First-principles data

Formula & Symmetry & Case & observed & Functional & Remark & Result \\
\hline
RuCuAl4 & C2/m & -1.5% uniaxial strain along [100] & - & PBEsol & - & DOS near E$_{F}$ (about ±0.2 eV) 0.217 states/eV per atom; strain-induced change in total energy 2.345 meV atom⁻¹; uniaxial stress (tension positive) -3.278 GPa \\
tetragonal Ba$_{2}$Mg$_{4}$Ni$_{2}$ZnCd & No. 99 & - & - & PET-OMat-S (machine-learned potential) & - & incompressibility 37 GPa \\
NiCu6Al & P4/mmm & - & - & HSE06 & - & DOS near E$_{F}$ (about ±0.2 eV) 0.300 states/eV per atom \\
tetragonal Fe$_{6}$Cu$_{3}$PdNi$_{2}$ & No. 123 & - & - & PBEsol & - & net magnetization 1.5 μ_B/atom \\
MgS & P3m1 & - & - & HSE06 & - & calculated bandgap energy 4.5 eV \\
NiAs-type barium oxide & - & biaxially strained by -3% in the (10-10) plane & - & r2SCAN+D4 & doubtful & reciprocal of the direction-averaged inverse hole effective mass 0.940 m₀ \\
rhombohedral Bi$_{3}$SbTe$_{6}$ & No. 166 & R-3m-type order, 17% pairs of dissimilar atoms & - & r2SCAN0 & doubtful: it includes the strain energy of another functional's geometry & energy relative to the R3m ordering -0.148 meV atom⁻¹ \\
orthorhombic Dy$_{2}$IrRu$_{3}$Si$_{4}$ & No. 21 & - & - & TASK & - & net magnetization 1.0 μ_B/atom \\
orthorhombic Ti$_{3}$CoPd$_{2}$Ge$_{3}$ & No. 38 & - & - & WC & - & DOS near E$_{F}$ (about ±0.2 eV) 0.824 states/eV per atom \\
Al2B3As3Sb2 & Imm2 & - & - & PET-OMat-S (machine-learned potential) & - & E$_{f}$ 0.2 eV atom⁻¹ \\
monoclinic Bi$_{4}$Se$_{3}$ & No. 12 & - & - & PET-OMat-S (machine-learned potential) & - & E$_{f}$ -0.2 eV atom⁻¹ \\
orthorhombic molybdenum mononitride (MoN) & No. 62 & - & MoN (hexagonal): density 9.18 g/cm³ (theoretical density) & r2SCAN & - & density 9.035 g/cm³; avg. NN distance r$_{NN}$ 2.149 Å; lattice constant a 5.622 Å; lattice parameter b 2.860 Å; cell parameter along the c axis 5.027 Å; minimum Mo–neighbor distance d$_{min}$ 2.149 Å \\
monoclinic CrIBr$_{2}$ & No. 5 & FM ordering & - & optB88-vdW+U & - & maximum local spin moment 3.302 μ_B \\
Sr3MoO6 & P21/c & +1% biaxial strain in the (100) plane & - & PBEsol & - & volume per atom 15 Å³/atom \\
triclinic C$_{6}$H$_{10}$Cl$_{4}$N$_{4}$Sn & No. 2 & - & - & optB88-vdW & doubtful: it includes the strain energy of another functional's geometry & E$_{f}$ -0.3 eV atom⁻¹ \\
trigonal Ag$_{2}$InGaO$_{4}$ & No. 164 & - & - & r2SCAN+D4 & - & electron effective mass 0.32 m₀ \\
trigonal TaWZr$_{2}$S$_{8}$ & No. 156 & - & - & rVV10 & - & elastic stiffness c33 50.73 GPa; elastic stiffness c44 5.67 GPa; Poisson's ratio from the Hill-averaged bulk and shear moduli 0.309 \\
NbMoSe4 & P-3m1 & - & - & r2SCAN-L & doubtful: it includes the strain energy of another functional's geometry & E$_{f}$ -0.8 eV atom⁻¹ \\
Zr2Ni2GeSb & I-42d & - & - & r2SCAN & - & calculated bandgap energy 0.0 eV \\
hexagonal LaGe$_{3}$ & No. 194 & fixed EuGe$_{3}$ cell & - & LDA (VWN) & doubtful & DOS near E$_{F}$ (about ±0.2 eV) 0.371 states/eV per atom \\
cubic Rb$_{2}$KNF$_{6}$ & No. 225 & - & - & LDA & - & incompressibility 55 GPa \\
RbLi2BiCl6 & R-3 & - & - & r2SCAN & - & VRH shear modulus G 7.77 GPa; Hill-averaged Young's modulus 20.02 GPa; elastic stiffness c11 33.57 GPa; elastic stiffness c12 11.11 GPa; elastic stiffness c13 8.06 GPa \\
orthorhombic ordered Ta$_{0.5}$Nb$_{0.5}$W & No. 47 & - & - & PBEsol & without LO-TO splitting & highest-frequency Γ mode without LO–TO splitting 255 1/cm \\
triclinic Ag$_{5}$Ga$_{2}$ & No. 2 & - & - & PBEsol & - & volume per atom 16 Å³/atom \\
orthorhombic Zr$_{2}$N$_{2}$BrI & No. 25 & - & - & r2SCAN+D3(BJ) & - & volume per atom 23 Å³/atom \\
monoclinic C$_{4}$H$_{3}$FeO$_{4}$P & No. 9 & - & a = 11.736, b = 6.925, c = 9.335 Å (single crystal, 123 K, single-crystal X-ray diffraction, on the paper's own axes) & HSE06+D3 & - & lattice constant a 11.81 Å; lattice parameter b 6.889 Å; cell parameter along the c axis 9.273 Å; density 1.852 g/cm³; avg. NN distance r$_{NN}$ 1.275 Å; β (conventional cell) 106.4 degrees \\
tetragonal Zn$_{4}$SSe$_{2}$Te & No. 115 & - & - & r2SCAN & - & electron effective mass 0.13 m₀ \\
Nb2V2B3 & C2/m & on the lattice of Nb2V2C3 & - & HSE06 & - & calculated bandgap energy 0.0 eV \\
YCr2Si2 & I4/mmm & -1% biaxial strain in the (001) plane & - & TM & - & DOS near E$_{F}$ (about ±0.2 eV) 0.433 states/eV per atom; maximum local spin moment 2.168 μ_B; strain-induced change in total energy 2.274 meV atom⁻¹; average in-plane stress (σ$_{xx}$ + σ$_{yy}$)/2 (tensile > 0) -2.406 GPa \\
triclinic C$_{14}$H$_{8}$Fe$_{2}$N$_{6}$O$_{4}$S$_{4}$ & No. 2 & under 6 GPa & - & TM & - & net magnetization 0.1 μ_B/atom \\
monoclinic PtC$_{2}$O$_{4}$ & No. 14 & - & - & PBEsol & doubtful & electron effective mass 1.59 m₀ \\
α-silicon nitride & - & [0001], [11-20] shear strain component = +5.4% & - & GFN1-xTB (tight binding) & doubtful & reciprocal of the direction-averaged inverse hole effective mass 2.487 m₀ \\